DFT results

Sb$_{2}$SeTe$_{2}$ (space group P$\bar{1}$, No. 2), neutral vacancy on the Sb sublattice (V$_\text{Sb}$) (next to 1 Se and 5 Te), supercell size: 30 atoms by AK13 => calculated widest gap near the Fermi level 0.675 eV, calculated gap between filled and empty levels 0.000 eV; vs observed: undoped Sb2SeTe2 (alloy, R-3m): band gap 0.24 eV (300 K, infrared transmission)
Hf3ZrS6Se2 (space group Pm) by HSEsol => calculated widest gap near the Fermi level 1.406 eV, calculated gap between filled and empty levels 1.406 eV
YSc7N8 (space group Fm-3m) by HSE06 => calculated widest gap near the Fermi level 0.895 eV, calculated gap between filled and empty levels 0.895 eV
MgLiBN$_{2}$ (space group I$\bar{4}$m2, No. 119), S substituting for N (S$_\text{N}$), substituted fraction x = 1/18 by MVS => calculated widest gap near the Fermi level 3.163 eV, calculated gap between filled and empty levels 0.000 eV
HgAg$_{2}$Br$_{2}$I$_{2}$ (space group C2, No. 5), Cu substituting for Ag (Cu$_\text{Ag}$) (site 1 of 2), substituted fraction x = 1/10 by HISS => calculated widest gap near the Fermi level 2.659 eV, calculated gap between filled and empty levels 2.659 eV
TiSiC2 (space group Pmc21), V substituting for Ti, 1 in 8 by HSE06 => calculated widest gap near the Fermi level 1.221 eV, calculated gap between filled and empty levels 0.000 eV
TbBa$_{2}$SbO$_{6}$ (space group Fm$\bar{3}$m, No. 225), Gd substituting for Tb (Gd$_\text{Tb}$), substituted fraction x = 1/4 by HSE06 (remark: doubtful) => calculated widest gap near the Fermi level 4.456 eV
6H-ZnS, Hg substituting for Zn (Hg$_\text{Zn}$) (site 1 of 3), dopant: Hg, 4.17% by DD-r2SCANH => calculated widest gap near the Fermi level 3.591 eV, calculated gap between filled and empty levels 3.591 eV; vs observed: undoped ZnS (6H, P63mc): band gap 3.84 eV